Computed values

Calculations on CsMgBiBr6 in P312, No. 149 with DFT (r2SCAN) yield a computed bandgap of 3.91 eV. With DFT (r2SCAN), we obtain for Ba2LaRuO6 in R-3 (-1% uniaxial strain along [0001]) (remark: not the ground state) a min. optical phonon freq. at Γ (imag. as negative) of 55.34 1/cm. Calculations on PtTe5 in Cmmm (at 1.5 GPa) with optPBE-vdW yield a min. optical phonon freq. at Γ (imag. as negative) of 31.52 1/cm. Calculations on ZrS in Cmcm with optB86b-vdW yield a volume per atom of 17.5 Å³ per atom. In experiments on ZrS (P4/nmm), the volume is 19.88 Å³/atom (diffraction). Calculations on InAl3P3As in Amm2 (at 2 GPa) with hybrid DFT (HSE06) yield a computed bandgap of 1.52 eV. With PET-OMat-S (machine-learned potential), we obtain for Ga4PAsSb2 in Pmm2, No. 25 a modulus of rigidity (Hill average) of 33.01 GPa, an E_Hill of 82.19 GPa, a Hill-averaged Poisson ratio of 0.245, a HV (empirical estimate) of 4.985 GPa, a polycrystalline P-wave velocity of 4.414 km s⁻¹ and an isotropic aggregate VS of 2.566 km s⁻¹. With DFT (r2SCAN), we obtain for Cu2ZnSiS4 in Pc (+2% uniaxial strain along [100]) an energy relative to the unstrained structure of 3.310 meV atom⁻¹ and a uniaxial tensile stress (negative in compression) of 2.950 GPa. With DFT (r2SCAN), we obtain for Ta2W2Cu in C2/m, No. 12 (on the lattice of Ta2W2Mo) an average nearest-neighbor distance of 2.733 Å and an average Cu-site bond length (8 nearest neighbors) of 2.784 Å.